formula & symmetry & system & method & remark & calculated band-gap energy [eV] & observed \\
\hline
CdAuAlS4 & R3m & - & PBE & - & 0.0 & - \\
cesium strontium trifluoride & Pm-3m & - & PBEsol & - & 6.3 & - \\
InAlAsSb & R3m & - & LDA & - & 0.0 & - \\
ordered Cd0.5Zn0.5S & P-4m2 & +1% uniaxial strain along [110] & GLLB-SC & - & 2.9 & - \\
ordered W0.5Mo0.5Se2 & P-6m2 & +2.4% biaxial strain in the (0001) plane, other dimensions held & PBE+D3(BJ) & - & 0.7 & W0.5Mo0.5Se2 (monolayer, P63/mmc): optical gap = 1.57 eV (monolayer, 300 K, photoluminescence) \\
NiMn & P-6m2 & - & PBEsol & not the ground state; doubtful & 0.0 & NiMn (L1_0, P4/mmm): band gap = 0 eV (a metal, no gap) \\
Cd3ZnS3Se & Pm & - & PBE0 & - & 2.9 & - \\
SnGe6C & P3m1 & +3% uniaxial strain along [0001], other dimensions held & MS2 & - & 0.0 & - \\
Ru2NF2Cl & Pmmm & - & HSEsol & - & 0.0 & - \\
Ba2HfPbO6 & P4/mmm & on the lattice of Ba2TiPbO6 & HSEsol & - & 1.7 & - \\
HfWCN & R3m & - & r2SCAN+rVV10 & - & 0.0 & - \\
HfZrN2O & Cm & +1.5% biaxial strain in the (010) plane & HSE06@PBE & - & 3.0 & - \\